## NiPd (space group R-3m, rhombohedral)
PBEsol results
V/N: 12.7 Å³/atom

## Ti2MoSi6 (space group C222, orthorhombic)
MACE-MPA-0 (machine-learned potential) results
V/N: 13.8 Å³/atom

## ordered AlP0.4As0.6 (space group R3m, rhombohedral)
PBE results
V/N: 22.4 Å³/atom

## InGaAl2P3As (space group Pm)
PBEsol results
V/N: 22.1 Å³/atom

## ordered Zn0.25Cd0.75Te (space group P-43m, cubic)
PET-MAD-S 1.6 (machine-learned potential) results
V/N: 33.4 Å³/atom

## ZrHfO4 (space group I41/a)
PET-OMAD-S (machine-learned potential) results
V/N: 11.0 Å³/atom

## hexagonal gadolinium oxide
LDA results
V/N: 13.5 Å³/atom
experiment: Gd2O3 (Ia-3): volume = 15.70 Å³/atom (diffraction)

## GeTiO3 (space group R-3, rhombohedral)
LDA results
V/N: 13.1 Å³/atom

## Pb3SSe2 (space group P-3m1, trigonal)
PBE results
V/N: 29.0 Å³/atom

## Hf2Sn2Se3S5 (space group Cm, monoclinic)
MACE-MPA-0+D3(BJ) (machine-learned potential) results
V/N: 23.1 Å³/atom

## antiperovskite Y3TlC
vdW-DF-cx results
V/N: 23.2 Å³/atom

## L12 Pt3Ni
SevenNet-0 (machine-learned potential) results
remark: not the ground state
V/N: 14.6 Å³/atom